As2GaIn2P (space group Imm2) by PET-OMAD-S (machine-learned potential) (remark: without LO-TO splitting) => top zone-centre optical mode 317 cm-1
Se2Ta (space group R-3m), uniaxial strain ∥ [11-20]: -1.5% by r2SCAN+D3(BJ) (remark: without LO-TO splitting) => top zone-centre optical mode 272 cm-1
V2W (space group Fd-3m) by PBEsol (remark: without LO-TO splitting) => top zone-centre optical mode 464 cm-1
CdHg5Te6 (space group P3m1), uniaxial strain ∥ [0001]: -1.6% by PBEsol (remark: without LO-TO splitting) => top zone-centre optical mode 151 cm-1
As4B4InN (space group R3m) by GFN1-xTB (tight binding) (remark: without LO-TO splitting) => top zone-centre optical mode 883 cm-1
La2CoNiO6 (space group R-3), +2.4% shear strain between [11-20] and [1-100] by MACE-MPA-0 (machine-learned potential) (remark: without LO-TO splitting) => top zone-centre optical mode 392 cm-1
ScMnRhPt (space group F-43m) by HISS (remark: without LO-TO splitting) => top zone-centre optical mode 259 cm-1
pyrite-type RuTe2, under 2 GPa by r2SCAN (remark: without LO-TO splitting) => top zone-centre optical mode 236 cm-1 [observed: RuTe2 (Pa-3) at ambient pressure: highest zone-centre phonon 247 cm⁻¹ (single crystal, 80 K, far-infrared reflectance peak)]
N2PRb (space group Fd-3m) by PBEsol (remark: without LO-TO splitting) => top zone-centre optical mode 1272 cm-1
MnAlSn (space group Pnma), -0.8% biaxial strain in the (001) plane by r2SCAN (remark: without LO-TO splitting) => top zone-centre optical mode 382 cm-1
KIrS2 (space group R3m), +3% uniaxial strain along [0001] by PBEsol+SOC (remark: without LO-TO splitting) => top zone-centre optical mode 338 cm-1
SrCu2Te2 (space group P-3m1) by BEEF-vdW (remark: without LO-TO splitting) => top zone-centre optical mode 133 cm-1